Computed values

According to PBEsol, Na2 O5 Sn2 (C2/m) has a cell volume per atom of 16.3 Å^3/atom.
At the vdW-DF2 level, AgCuHgSnS4 (I-4) (+1.5% biaxial strain in the (100) plane) shows a cell volume per atom of 26.2 Å^3/atom.
At the r2SCAN level, scheelite-type CaMoO4 (I41/a) (-0.5% biaxial strain in the (110) plane) shows a cell volume per atom of 12.9 Å^3/atom. Experiment gives unstrained CaMoO4 (I41/a) a volume of 12.98 Å³/atom (diffraction).
At the HSEsol level, Mo2N (Pmmn) shows a cell volume per atom of 11.5 Å^3/atom. In the lab, Mo2N (I41/amd) shows a volume of 11.76 Å³/atom (diffraction).
According to PET-MAD-S 1.6 (machine-learned potential), Pt1 Sc1 Sn1 (P63mc) has a cell volume per atom of 20.1 Å^3/atom. Experimentally, Pt1 Sc1 Sn1 (P-62c) has a volume of 19.13 Å³/atom (diffraction).
At the LDA level, Pb1 Se1 Sn4 Te4 (I4mm) (+2% (100) biaxial strain) shows a cell volume per atom of 30.9 Å^3/atom.
At the r²SCAN+D3(BJ) level, tetradymite-type Sb2SeTe2 (R-3m) (at 1 GPa) shows a cell volume per atom of 30.0 Å^3/atom. In the lab, Sb2SeTe2 (R-3m) at ambient pressure shows a volume of 30.32 Å³/atom (302 K, diffraction).
At the SevenNet-l3i5 (machine-learned potential) level, Cr1 Rh2 Sn1 (I4/mmm) ([110] axis strained uniaxially by +2%) shows a cell volume per atom of 15.5 Å^3/atom.
According to PBEsol, As1 B1 In1 N1 (R3m) has a cell volume per atom of 14.4 Å^3/atom.
According to r2SCAN, Ga3AlP3As (Cm) has a cell volume per atom of 20.9 Å^3/atom.
According to SG4, RuB (P-6m2) has a cell volume per atom of 9.9 Å^3/atom.
According to r²SCAN+rVV10+SOC, Ga1 Rh7 (Fm-3m) ([001] axis strained uniaxially by +1.6%) has a cell volume per atom of 13.7 Å^3/atom.
According to BEEF-vdW, Hf2 In1 (P63/mmc) has a cell volume per atom of 21.9 Å^3/atom.
According to GAM, Cu6 Pd1 Rh1 (P4/mmm) has a cell volume per atom of 13.3 Å^3/atom.
At the HSE06 level, half-Heusler ZrNiGe (F-43m) (-1.5% biaxial strain in the (001) plane) shows a cell volume per atom of 16.3 Å^3/atom.
At the MS2 level, Nb2In (I4/mmm) shows a cell volume per atom of 19.0 Å^3/atom.
According to WC, SnGe5C2 (Cmm2) has a cell volume per atom of 18.1 Å^3/atom.
At the WC level, SrTe3 (P4/mbm) shows a cell volume per atom of 31.1 Å^3/atom.
According to r2SCAN, Ca2 Co1 La4 Ni3 (Cm) (-2% (001) biaxial strain) has a cell volume per atom of 26.2 Å^3/atom.
At the MACE-MPA-0 (machine-learned potential) level, NaVNiAs2 (I-4m2) shows a cell volume per atom of 18.7 Å^3/atom.
According to SevenNet-0 (machine-learned potential), Ge3 Pt1 Sr1 (I4mm) has a cell volume per atom of 21.2 Å^3/atom.
According to rVV10+SOC, Cu1 Ga1 Ir1 Mg1 (F-43m) has a cell volume per atom of 14.7 Å^3/atom.
At the rMS-RPBEl level, lead hafnium oxide (R3m) shows a cell volume per atom of 14.5 Å^3/atom. When PbHfO3 (Pbam) is measured, the volume is 14.12 Å³/atom (diffraction).
According to PBEsol, ordered Cd0.75Zn0.25O (I4/mmm) has a cell volume per atom of 12.2 Å^3/atom.
According to LDA, 10H-carborundum (P3m1) ([0001] axis strained uniaxially by +1%) has a cell volume per atom of 10.3 Å^3/atom. In the lab, unstrained SiC (P3m1) shows a volume of 10.34 Å³/atom (diffraction).
At the MS-B86bl level, H6 Os1 Th1 (R-3m) (+2% (10-10) biaxial strain) shows a cell volume per atom of 8.8 Å^3/atom.
At the PBEsol level, Al2 Ca1 F2 O8 Si2 Sr1 (C2) shows a cell volume per atom of 11.1 Å^3/atom.
At the PET-OMat-S (machine-learned potential) level, Ge5 Si1 (P3m1) shows a cell volume per atom of 23.2 Å^3/atom.
According to r2SCAN, n = 3 Ruddlesden–Popper Sr4Ti3O10 (-0.8% (110) biaxial strain) has a cell volume per atom of 12.5 Å^3/atom.
According to Stillinger-Weber (force field), metacinnabar (mercury(II) sulfide) (+3% (001) biaxial strain) has a cell volume per atom of 25.7 Å^3/atom. In the lab, unstrained HgS (F-43m) shows a volume of 25.05 Å³/atom (diffraction).
According to PBEsol, SrCaPt2Ga (Imm2) has a cell volume per atom of 21.9 Å^3/atom.
According to rVV10, F8 Sn2 Zr1 (C2/m) (+1.2% (001) biaxial strain) has a cell volume per atom of 17.3 Å^3/atom.